Simulation summary

Within PBE+U, the hafnium titanate(010) surface [P2₁2₁2, #18] (7.6 Å thick film) is found to have an ionization potential (IP) of 6.31 eV. the aluminum nitride(101̄0) surface (5.4 Å thick film) was studied in GGA-PBEsol, where its average nearest-neighbor distance equals 1.801 angstrom, its film thickness measured between the outermost atomic centers equals 3.531 angstrom and its minimum nearest-neighbour distance equals 1.779 angstrom. Within GGA-PBE, the BC₅Li(010) surface [Amm2, #38] (11.5 Å thick film) is found to have an electron affinity χ of 4.94 eV. Al₃As₄B [R3m, #160] was studied in DFT-LDA, where its lattice constant a equals 3.835 angstrom, its c lattice constant equals 38.13 angstrom, its mass per unit volume equals 4.014 g/cm3, its average nearest-neighbor distance equals 2.298 angstrom and its minimum nearest-neighbour distance equals 2.061 angstrom. A neutral sulfur vacancy (site 1 of 2) in Cl₂NbS₂ [C2/m, #12] (30-atom supercell) was studied in HSE06@PBE, where its computed widest gap in the density of states around E_F equals 2.075 eV and its computed E_gap (HOMO-LUMO) equals 2.075 eV. When undoped Cl2NbS2 (C2/m) is measured, the band gap is 1.89 eV (single crystal, 298 K, indirect, optical absorption). Within GGA-PBE, the (110) surface of chalcopyrite CuGaS2 [I-42d] (3.8 Å film) is found to have an ionization potential (IP) of 5.75 eV. Neutral antisite tungsten on the tantalum sublattice in O₄TaW [Cmmm, #65] (24-atom supercell) was studied in r²SCAN, where its average displacement of first-nearest-neighbor atoms away from the defect site equals 0.017 angstrom and its maximum host-atom displacement Δr_max equals 0.146 angstrom. Within GGA-PBEsol, the MoW(010) surface [Pmm2, #25] (15.6 Å thick film) is found to have an average nearest-neighbor distance of 2.677 angstrom, a film thickness measured between the outermost atomic centers of 13.20 angstrom and a minimum nearest-neighbour distance of 2.637 angstrom. the In₂N₅Sc₂Y(010) surface [Imm2, #44] (6.9 Å thick film) was studied in r²SCAN+rVV10, where its ionization potential (IP) equals 4.05 eV. Within EAM (force field), the AgAl₂Co(110) surface [P4mm, #99] (6.8 Å thick film) is found to have an E_surf of 1.11 J/m^2. the Mg₃O₅Zn₂(100) surface [C2/m, #12] (17.3 Å thick film) was studied in TPSS, where its WF equals 4.96 eV. Within GGA-PBEsol, CdSSeZn [R3m, #160] is found to have a formation energy from the elements of -0.66 eV/atom. Within PBE+D3(BJ), a sheet of MnZnPCl [R3m] (3 layers) (remark: not the ground state) is found to have an average nearest-neighbor distance of 2.355 angstrom, a distance between the outermost atomic planes of 16.56 angstrom and a mean interlayer distance of 6.557 angstrom. Mo substituting for Re in W6Re [P-1] (1 in 4) was studied in GGA-PBEsol, where its N(E) within ~0.4 eV of E_F equals 0.596 states/eV per atom. B₂MgO₆Sr₂ [C2/m, #12] was studied in r²SCAN, where its computed smallest direct gap equals 5.454 eV. Experimentally, it has an optical gap of 7.21 eV (single crystal, UV cut-off edge in transmission). the calcium hydride(110) surface [Fm3̄m, #225] (22.8 Å thick film) was studied in GGA-PBEsol, where its electron affinity χ equals 2.47 eV. the beta-copper(I) aluminate(100) surface (5.2 Å thick film) was studied in PBEsol+U, where its computed smallest direct gap equals 1.320 eV. A two-dimensional (2D) nanosheet of GeSbScTe₄ [R3m, #160] (1-layer-thick film) was studied in rev-vdW-DF2 (remark: doubtful: the k-points may have missed a band edge, or a crossing of bands), where its computed VBM–CBM gap equals 0.45 eV. Within r²SCAN+D3(BJ), a sheet of TaSnS2Se2 [Pm] (2 layers) (remark: doubtful) is found to have a WF of 5.34 eV. the niobium phosphide(110) surface [I4₁md, #109] (7.0 Å thick film) was studied in GGA-PBE, where its WF equals 3.77 eV. Within GGA-PBE, CoFe [Imma] is found to have a lattice constant a of 2.833 angstrom, a lattice constant b of 4.014 angstrom, a c lattice constant of 8.068 angstrom, a mass per unit volume of 8.309 g/cm3, an average nearest-neighbor distance of 2.452 angstrom and a minimum nearest-neighbour distance of 2.452 angstrom. Experiment gives CoFe (wairauite, Pm-3m) a density of 8.2 g/cm³. Within SevenNet-0 (machine-learned potential), Na2FeCdAs2 [P-4m2] is found to have a formation energy from the elements of -0.17 eV/atom. A neutral tungsten vacancy in MoSTe₃W [P3̄m1, #164] (36-atom supercell) was studied in rev-vdW-DF2 (remark: doubtful), where its total spin magnetic moment of the cell equals 0.003 μ_B. Within PBE+D3(BJ), Li₂Na₂S₃Se [P3m1, #156] (remark: doubtful: it includes the strain energy of another functional's geometry) is found to have a ΔE_mix vs. P3m1 NaLiS₂ and P3m1 NaLiSe₂ of -2.608 meV per atom.